Calculated properties

Compound & Symmetry & System & Method & Remark & Result & expt. \\
\hline
2H-TaS2 & P63/mmc & - & DFT-LDA & doubtful: it includes the strain energy of another functional's geometry & energy of formation -1.21 eV/atom & formation enthalpy -354 kJ/mol (powder, Kubaschewski's thermochemical tables) \\
Na4MnFeCl8 & P2/m & Pb substituting for Na (7-fold site), 12.5% Pb & DFT (PBEsol) & - & lattice constant a 6.928 Å; lattice constant b 3.788 Å; lattice constant c 11.74 Å; mean distance from the doped site to its 7 nearest neighbours 2.912 Å; change in volume per atom 1.741 % & - \\
face-centered cubic Au & - & point defect $\mathrm{C_{i}}$[0], 27-atom cell & DFT (PBE) & doubtful & density of states within about 0.4 eV of the Fermi level 0.336 states/eV per atom & - \\
Mg$_4$STe$_3$ & P3m1 & point defect $\mathrm{H_{i}}$[0], 32-atom cell & r2SCAN meta-GGA & doubtful & theoretical widest gap near the Fermi level 1.027 eV & - \\
Ge2InSbTe5 & P3m1 & neutral Sb-on-Te antisite (site 5 of 5), 36-atom cell & rVV10 & - & mean outward shift of the defect site's first shell of neighbours -0.059 Å; largest shift of a host atom 0.120 Å & - \\
MgZnO$_2$ & P4/mmm & (110) surface plane, 8.4 Å film & HSE06@PBE & - & theoretical smallest direct gap 4.497 eV & MgZnO2 (alloy, P63mc): band gap 4.5 eV (film) \\
ZrSiC$_2$ & P3m1 & (11$\bar{2}$0) surface plane, 8.2 Å film & DFT (PBEsol) & doubtful: the cells may differ in a second way, such as a distortion that only some of them made, so their differences needn't come from the stated change & ionization energy 3.59 eV & - \\
NbMoSe4 & Pmma & sheet, 2 layers & r²SCAN+D3(BJ)-ATM & - & cleavage energy 0.36 J/m2 & - \\
Zr$_2$Te$_3$Se & - & atomically thin sheet & RPBE & doubtful: it includes the strain energy of another functional's geometry & energy of formation -0.99 eV/atom & - \\
Cd$_3$F$_2$Br$_4$ & I4/mmm & (100) surface plane, 8.1 Å film & PBE+D4 & doubtful: it includes the strain energy of another functional's geometry & surface energy 0.16 J/m2 & - \\
GeO2 & C2221 & (110) surface, 13.2 Å film & PBE+D3(BJ) & - & ionization energy 6.98 eV & - \\
CoNi2SiGe5 & Imm2 & - & MACE-MPA-0 (machine-learned potential) & - & volume 15.3 Å³/atom & - \\
RbPb2AsBr2 & P-6m2 & (11-20) surface, 4.3 Å film & DFT (PBEsol) & - & electron affinity 3.03 eV & - \\
RhNiAs & P4/nmm & - & DFT (PBEsol) & - & volume 12.9 Å³/atom & volume 13.05 Å³/atom (diffraction) \\
LaTaO4 & Cmc21 & - & DFT (PBEsol) & - & energy of formation -3.29 eV/atom & - \\
In4P2AsSb & Cm & (010) surface, 6.4 Å film & DFT (PBEsol) & - & mean distance to the nearest neighbour 2.584 Å; distance between the film's outermost nuclei 5.189 Å; shortest distance between two atoms 2.514 Å & - \\